Calculations on chalcopyrite-type ZnSiP2 with GGA-PBEsol yield an atomic volume of 18.7 Å³/atom.

With BLYP, we obtain for Lu (P63/mmc) a local spin moment on Lu of 0.00 μ_B.

Calculations on L12 PtCu3 (geometry: r2SCAN) with RPA yield a binding energy per atom relative to free atoms of 4.01 eV per atom.

With r²SCAN, we obtain for KAg2SbS3 (P-1, No. 2) a calculated minimum direct band gap of 2.02 eV.

Calculations on A15 Nb3Sn (Pm-3n) with r2SCANh yield a formation energy per atom of -0.27 eV per atom. In the lab, NbSn0.3333 (alloy, Pm-3n) shows a formation enthalpy of -21.59 kJ/mol (298 K, Knudsen effusion mass spectrometry at high temperature).

Calculations on rock salt CaSe (Fm-3m, No. 225) with r2SCAN0 yield a highest Γ-point phonon frequency including LO-TO splitting of 271 1/cm and a long-wavelength LO phonon frequency ωLO of 271 1/cm. In the lab, it shows a zone-centre LO phonon of 220 cm⁻¹.

With PBEsol, at 300 K with vibrations, on the crystal relaxed again in that, we obtain for scheelite CaWO4 an atomic volume of 13.0 Å³/atom. Experiment gives CaWO4 (I41/a) a volume of 13.03 Å³/atom (diffraction).

Calculations on La3CuGeSe7 (P63, No. 173) with PBE+D3 yield a formation energy per atom of -1.44 eV per atom.

Calculations on NaCl-type SnTe with B3LYP yield a calculated bandgap energy of 0.98 eV. Experimentally, it has a band gap of 0.18 eV (NaCl type, 300 K).

With optB86b-vdW, we obtain for DyNiSb (F-43m) an atomic volume of 20.9 Å³/atom. In experiments on DyNiSb (F-43m), the volume is 20.92 Å³/atom (diffraction).

With B3LYP, we obtain for InSb2S4Cl (C2/m, No. 12) (at the r2SCAN+rVV10 geometry) a calculated bandgap energy of 2.59 eV. As measured, InSb2S4Cl (C2/m) has a band gap of 1.8 eV (UV-vis diffuse reflectance).

With vdW-DF2, we obtain for B1 PbSe a unit-cell edge length a of 6.411 Å. Experiment gives it a = 6.14 Å (powder, X-ray diffraction).

Calculations on spinel Na2WO4 with optB86b-vdW yield a unit-cell edge length a of 9.132 Å. As measured, it has a = 9.13 Å (298 K, time-of-flight neutron powder diffraction).

With revPBE, we obtain for rutile CoF2 a compression modulus of 88 GPa. Experimentally, it has a bulk modulus of 110.41 GPa (rutile, 298 K, adiabatic, Hill average from single-crystal elastic constants, ultrasonic pulse).

Calculations on hcp Dy (P63/mmc) with AM05 yield an atomic volume of 30.4 Å³/atom. Experimentally, it has a volume of 31.53 Å³/atom (49 K, diffraction).

With rVV10, we obtain for rock salt VO a local spin moment on V of 1.75 μ_B.

Calculations on AuI (P42/ncm) (on the r2SCAN+rVV10 structure) with RPA yield a binding energy per atom relative to free atoms of 2.27 eV per atom. As measured, it has a cohesive energy of 501 kJ/mol, or 2.6 eV per atom (heats of formation).

With revTPSS, we obtain for MnSiO3 clinopyroxene a single-crystal elastic constant C33 of 239 GPa, a single-crystal elastic constant C44 of 52.1 GPa and a single-crystal elastic constant C66 of 42.0 GPa.

With evGW0, we obtain for NaSc(SeO3)2 (Pnma, No. 62) (geometry: r2SCAN) a calculated bandgap energy of 6.97 eV. In the lab, it shows an optical gap of 5.5 eV (298 K, UV-vis diffuse reflectance).

With r²SCAN, we obtain for rock salt MgO a longitudinal sound velocity of 9.89 km/s, a transverse sound velocity of 6.17 km/s and a characteristic Debye temperature Θ of 963 K. Experiment gives it a longitudinal speed of sound of 9.67 km/s (rock salt, 300 K, Hill average of single-crystal constants, ultrasonic pulse), a transverse speed of sound of 6.051 km/s (rock salt, 298 K, Hill average from single-crystal constants, ultrasonic pulse) and a Debye temperature of 946 K (calorimetric, low-temperature limit).

Calculations on monoclinic TlGaSe2 with r2SCAN0 yield a formation energy per atom of -0.77 eV per atom.

With rev-vdW-DF2, we obtain for B2 TiFe a formation energy per atom of -0.47 eV per atom. In experiments on it, the formation enthalpy is -45 kJ/mol (298 K, solution calorimetry in liquid Al).

Calculations on Cs2HgSe2 (Pbam, No. 55) with optB88-vdW yield a formation energy per atom of -0.95 eV per atom.

With BLYP, we obtain for LaVI5O16 (P21/c, No. 14) a calculated minimum direct band gap of 1.14 eV.

Calculations on KSb (P21/c, No. 14) with PBE0 yield a calculated minimum direct band gap of 1.84 eV. As measured, KSb (P21/c) has a band gap of 0.9 eV.

With GGA-PBEsol, we obtain for Cs2KMnF6 (Fm-3m, No. 225) a net magnetization of 0.40 μB per atom.

Calculations on sursassite Mn2Al3Si3O11(OH)3 with GGA-PBE yield a calculated bandgap energy of 2.63 eV.

With r2SCANh, we obtain for CsGdCdSe3 (Cmcm, No. 63) (at the r2SCAN+rVV10 geometry) a calculated minimum direct band gap of 3.25 eV. Measurements on CsGdCdSe3 (Cmcm) find a band gap of 2.54 eV (single crystal, (001) face).

With HISS, we obtain for melilite-type Sr2CdGe2OS6 (geometry: r2SCAN) a calculated bandgap energy of 4.17 eV. As measured, it has a band gap of 3.13 eV (tetragonal).

Calculations on Sc2Al (P63/mmc, No. 194) with vdW-DF3-opt2 yield an atomic volume of 20.8 Å³/atom.

With LAK, we obtain for chalcopyrite CdGeAs2 a formation energy per atom of -0.18 eV per atom. Measurements on it find a formation enthalpy of -64.8 kJ/mol.

Calculations on Cu2O(SO4) (C2/m) with MS2 yield a formation energy per atom of -0.98 eV per atom. In experiments on it, the formation enthalpy is -927.6 kJ/mol, or -1.202 eV/atom (298 K).